{"compound": "Pd2GeO6", "system": "sheet", "method": "HISS", "calculated largest energy gap near the Fermi level [eV]": 4.209, "calculated energy gap between occupied and unoccupied states [eV]": 4.209}
{"compound": "Ca6HfS8", "space_group": "Fm-3m", "system": "neutral S vacancy (6-fold site), calculated in a cell of 30 atoms", "method": "DFT (r2SCAN)", "calculated largest energy gap near the Fermi level [eV]": 2.057, "calculated energy gap between occupied and unoccupied states [eV]": 0.423}
{"compound": "CaCu2O3", "space_group": "Pmmn", "system": "Mg on the Cu site, 1-in-16 replacement", "method": "SevenNet-l3i5 (machine-learned potential)", "substitutional energy [eV]": -3.6}
{"compound": "GdSn2", "space_group": "Cmcm", "system": "(010) surface, 8.1 Å film", "method": "PBEsol+U+SOC", "work function [eV]": 4.1}
{"compound": "Sn2Si5C6Ge", "space_group": "R3m", "system": "N on the C site (site 4 of 6), 1-in-18 replacement", "method": "DFT (PBEsol)", "remark": "doubtful: it relaxed to a cell whose proportions differ from the given one's by over 8%", "electronic density of states near the Fermi level (within about 0.4 eV) [states/eV per atom]": 0.133}
{"compound": "Hf6Zr2Mn", "space_group": "P-62m", "system": "Y on the Zr site, 1-in-6 replacement", "method": "hybrid DFT (HSE06)", "remark": "doubtful: it includes the strain energy of another functional's geometry", "substitutional energy [eV]": 0.6}
{"compound": "BaNiO2", "space_group": "Cmcm", "method": "DFT (r2SCAN)", "a-axis length [angstrom]": 5.710, "b [angstrom]": 9.250, "c-axis length [angstrom]": 4.750, "measured": "a = 5.73, b = 9.2, c = 4.73 Å (diffraction, on the paper's own axes)"}
{"compound": "Hf3TiS8", "space_group": "R-3m", "system": "sheet, 1 layer", "method": "HSEsol+SOC", "calculated Eg (direct) [eV]": 1.429}